Simulation summary

TaScYb2O6 (P2_1/c) / DFT-r2SCAN / computed min. direct gap 0.41 eV / bandgap calculated with spin–orbit coupling (SOC) 0.15 eV
BeCuP (P4/nmm) / DFT-HSE06 / computed min. direct gap 1.62 eV / bandgap calculated with spin–orbit coupling (SOC) 1.26 eV
CuLuSrSeS2 (Cmcm) / DFT-HSE06 / computed min. direct gap 2.28 eV / bandgap calculated with spin–orbit coupling (SOC) 2.11 eV
Np2CoCsS4 (Cmcm) / DFT-HSE06 / computed min. direct gap 0.42 eV
C4H16B5NO11 (P1) / DFT-HSE06 / computed min. direct gap 7.26 eV / bandgap calculated with spin–orbit coupling (SOC) 7.26 eV
Rb3La3ZrSe8 (R-3m) / DFT-HSE06 / computed min. direct gap 2.46 eV / bandgap calculated with spin–orbit coupling (SOC) 2.30 eV / computed SOC-corrected minimum direct gap 2.30 eV
RbTmSeS (R3m) / r2SCAN+rVV10 (remark: 4f levels left out) / computed min. direct gap 3.17 eV
AlCdAgF6 (P-31c) / DFT-HSE06 / computed min. direct gap 4.07 eV / bandgap calculated with spin–orbit coupling (SOC) 3.98 eV
MnPbLi2F6 (R3) / r2SCAN+U / computed min. direct gap 4.34 eV / bandgap calculated with spin–orbit coupling (SOC) 3.98 eV
Ca5P4 (Cmce) / DFT-HSE06 / computed min. direct gap 1.74 eV / bandgap calculated with spin–orbit coupling (SOC) 1.29 eV
InLaS3 (P2_1/m) / DFT-HSE06 / computed min. direct gap 2.35 eV / bandgap calculated with spin–orbit coupling (SOC) 2.00 eV
FrTi2Cl7 (P21/m) / DFT-HSE06 / computed min. direct gap 2.82 eV / bandgap calculated with spin–orbit coupling (SOC) 2.82 eV
TbSmO2Se (P3m1) / DFT-r2SCAN (remark: 4f levels left out) / computed min. direct gap 2.93 eV
TlAgFeBr4 (I-4) / DFT-HSE06 / computed min. direct gap 3.49 eV / bandgap calculated with spin–orbit coupling (SOC) 3.41 eV
NaOsAsO6 (C2) / DFT-r2SCAN / computed min. direct gap 0.74 eV / bandgap calculated with spin–orbit coupling (SOC) 0.53 eV
C6H4B2O4 (Pbca) / DFT-HSE06 / computed min. direct gap 4.80 eV / bandgap calculated with spin–orbit coupling (SOC) 4.80 eV
K2Cs2SI2 (I4/mmm) / DFT-HSE06 / computed min. direct gap 2.52 eV / bandgap calculated with spin–orbit coupling (SOC) 2.49 eV / computed SOC-corrected minimum direct gap 2.49 eV
FeAc3O6 (Cmc2_1) / r2SCAN+U / computed min. direct gap 3.56 eV / bandgap calculated with spin–orbit coupling (SOC) 3.17 eV
CsBaCrCl6 (P312) / DFT-HSE06 / computed min. direct gap 4.38 eV
Cu2NiGeO4 (P2/m) / DFT-HSE06 / computed min. direct gap 2.45 eV
kawazulite (Bi2Te2Se) / GW (G0W0@r2SCAN) / computed min. direct gap 0.76 eV / QP renormalization factor Z_VBM 0.76 / QP renormalization factor Z_CBM 0.78; vs experiment: band gap = 0.3 eV (n-type)
BeNaRbCl4 (P2_1/m) / DFT-HSE06 / computed min. direct gap 6.77 eV / bandgap calculated with spin–orbit coupling (SOC) 6.76 eV
Cs2CoMnS4 (Fddd) / DFT-HSE06 / computed min. direct gap 1.05 eV
K2USnSe4 (P2/m) / DFT-HSE06 / computed min. direct gap 1.72 eV
Se2O5 (P2_1/c) / DFT-HSE06 / computed min. direct gap 4.68 eV / bandgap calculated with spin–orbit coupling (SOC) 4.67 eV
NpLaN3 (Imma) / DFT-HSE06 / computed min. direct gap 1.74 eV
RuYSr2O6 (P2_1/c) / DFT-HSE06 / computed min. direct gap 2.56 eV
C6H6BFO2 (P2_1/c) / DFT-HSE06 / computed min. direct gap 4.87 eV / bandgap calculated with spin–orbit coupling (SOC) 4.85 eV
Cu2ZrSe3 (P21/m) / DFT-HSE06 / computed min. direct gap 1.09 eV / bandgap calculated with spin–orbit coupling (SOC) 1.01 eV
HfTiMn2Ir2Al2 (P-4m2) / DFT-r2SCAN / computed min. direct gap 0.17 eV / bandgap calculated with spin–orbit coupling (SOC) 0.10 eV
MoO3 (Pna21) / GW (G0W0@r2SCAN) / computed min. direct gap 3.43 eV / QP renormalization factor Z_VBM 0.72 / QP renormalization factor Z_CBM 0.77 / bandgap calculated with spin–orbit coupling (SOC) 3.36 eV / computed SOC-corrected minimum direct gap 3.41 eV; vs experiment: MoO3 (Pnma): band gap = 2.9 eV; MoO3 (orthorhombic alpha-MoO3, Pnma): smallest direct gap = 3.2 eV (nanostructure, diffuse reflectance spectroscopy)
K2U2SnTe6 (C2/m) / r2SCAN+rVV10 / computed min. direct gap 0.42 eV / bandgap calculated with spin–orbit coupling (SOC) 0.36 eV